Simulation summary

| formula | symmetry | case | experiment | functional | volume [Å³ per atom] |
|---|---|---|---|---|---|
| K2NiF4-type C2S | I4/mmm, #139 | (100)-plane biaxial strain: +2% | unstrained Ca2SiO4 (P21/c): volume = 12.38 Å³/atom (diffraction) | PBE0 | 10.8 |
| Ga2Al2BAs5 | R3m, #160 | (10-10)-plane biaxial strain: +1% | - | GFN1-xTB (tight binding) | 21.1 |